First-principles data

According to rev-vdW-DF2, MgCdSn2O4 (Pmm2) has a median energy of the optical transitions of 2.364 eV. At the DFT-r2SCAN level, cubic PbHfO3 (Pm-3m) shows a calculated band gap of 2.94 eV. When PbHfO3 (perovskite, Pbam) is measured, the band gap is 3.4 eV (optical measurement).